Compound; Symmetry; System; Functional; Remark; Result; observed
Sc4AlN5; C2/m; -; DFT (r2SCAN); -; volume 10.8 Å³/atom; -
gold; -; slab model of the (111) surface, thickness ≈ 12 Å, Fe substituted for the outermost Au; DFT (LDA); -; "density of states within about 0.2 eV of the Fermi level 1.102 states/eV per atom; spin polarisation near the Fermi level -72.75 %; largest spin moment on one atom 2.851 μB"; -
HfZr2CN2; P3m1; S substituting for N (next to 3 Hf and 3 Zr), 25% S; WC; -; density of states within about 0.4 eV of the Fermi level 0.349 states/eV per atom; -
RuPt; P-6m2; (11-20) surface, 8.2 Å film; DFT (LDA); -; density of states within about 0.2 eV of the Fermi level 1.439 states/eV per atom; -
Al₃PN₂; No. 36; (110) face, slab thickness = 10.1 Å; PBE0@PBE; -; theoretical band gap 3.80 eV; -
WMoS2Se2; P-6m2; neutral Se-on-Mo antisite, 24-atom cell, from the pure elements; DFT (LDA); doubtful: it includes the strain energy of another functional's geometry; formation energy 5.32 eV; -
MgCaO₂; No. 166; -; DFT (PBEsol); -; "lattice constant a 3.184 Å; lattice constant c 15.61 Å; density 3.502 g/cm³; mean distance to the nearest neighbour 2.220 Å; shortest distance between two atoms 2.186 Å"; -
Sc₄Y₂AlGaN₈; No. 69; -; vdW-DF-C09; doubtful: it includes the strain energy of another functional's geometry; energy of mixing from Sc2YGaN4 and Sc2YAlN4 in the Pmmm structure -1.999 meV/atom; -
ordered Sn₀.₅Ge₀.₅Se₂; No. 10; 2D sheet, 2-layer-thick film; rev-vdW-DF2; doubtful; density of states within about 0.2 eV of the Fermi level 0.121 states/eV per atom; -
Rh2S3; -; (0001) film, about 8 Å thick, with Ir for the outermost Rh; rSCAN; -; theoretical smallest direct gap 0.497 eV; -
1T-PtSSe; -; -; rev-vdW-DF2; -; density of states within about 0.4 eV of the Fermi level 0.201 states/eV per atom; -
HfSSe; No. 156; -; PBE+D3(BJ); -; volume 22.9 Å³/atom; -
tetradymite-type Sb₂SeTe₂; -; neutral antisite Te on the Se sublattice (Te_Se), biaxial ε∥ = +2% on (0001), 35 atoms/cell; PBE+D3(BJ); -; "mean outward shift of the defect site's first shell of neighbours 0.092 Å; largest shift of a host atom 0.098 Å"; -
HfTaC₂; No. 166; (112̄0) face, slab thickness = 8.0 Å; MACE-MPA-0 (machine-learned potential); -; surface energy 3.04 J/m2; -
beryllium; No. 194; -; DFT (PBEsol); -; volume 7.9 Å³/atom; volume 8.11 Å³/atom (diffraction)
PbSnO₂; No. 99; 2D sheet, 3-layer-thick film; DFT (r2SCAN); doubtful; ionization energy 5.75 eV; -
Sc3InN4; R-3m; -; PET-OMAD-S (machine-learned potential); -; formation energy -1.51 eV/atom; -
Ir₂PtNiSi₄; No. 6; neutral Ir-site vacancy (V_Ir) (site 2 of 2), 32-site supercell, all Δμ = 0 relative to the elemental phases; MACE-MPA-0 (machine-learned potential); -; formation energy 2.09 eV; -
Os₄Cd₃Si₃; No. 12; (100) face, slab thickness = 7.0 Å; DFT (r2SCAN); -; surface energy 1.38 J/m2; -
boron nitride; No. 187; 2D sheet, 3-layer-thick film; rev-vdW-DF2; -; ionization energy 5.95 eV; -
hexagonal close-packed zirconium; -; (0001) face, slab thickness = 12.8 Å; ADP (force field); -; surface energy 0.90 J/m2; Zr (α (hcp), P63/mmc): mean surface energy 1.9 J/m²
ZnCdHg₂S₃Se; No. 25; -; HSE06@PBE; -; theoretical band gap 0.99 eV; -
β-NaFeO2-type magnesium silicon nitride; -; (100) face, slab thickness = 13.2 Å; TPSS; doubtful: it includes the strain energy of another functional's geometry; surface energy 1.95 J/m2; -
rhodium; -; slab model of the (311) surface, roughly 11 angstroms thick; RPBE; -; density of states within about 0.2 eV of the Fermi level 1.514 states/eV per atom; -
Sc2InAlN4; C2/m; (010) surface, 4.8 Å film; DFT (PBE); -; surface energy 2.25 J/m2; -
Ta₃WC₄; No. 221; -; DFT (r2SCAN); -; volume 10.9 Å³/atom; -
GaB₂As₃; No. 156; substitutional C on the B site (C_B) (site 1 of 2), 1 in every 8 substituted; SCAN; doubtful: it includes the strain energy of another functional's geometry; substitution energy 2.92 eV; -
barium orthotitanate; No. 139; (001) face, slab thickness = 20.2 Å; DFT (PBE); -; "mean distance to the nearest neighbour 2.221 Å; distance between the film's outermost nuclei 17.39 Å; shortest distance between two atoms 1.945 Å"; -
BiSbTe₃; No. 160; -; PBE+D3; doubtful: the gap is so narrow that the bands may be crossed or inverted; theoretical band gap 0.13 eV; -
ordered Ge₀.₅Si₂.₅N₄; No. 6; substitutional C on the N site (C_N) (site 6 of 8), 1 in every 24 substituted; DFT (r2SCAN); -; substitution energy 3.41 eV; -
In₂AlGaO₆; No. 146; -; DFT (PBEsol); -; bulk modulus 179 GPa; -
orthorhombic ruthenium diboride; -; (100) face, slab thickness = 5.7 Å; DFT (PBEsol); -; work function 5.15 eV; -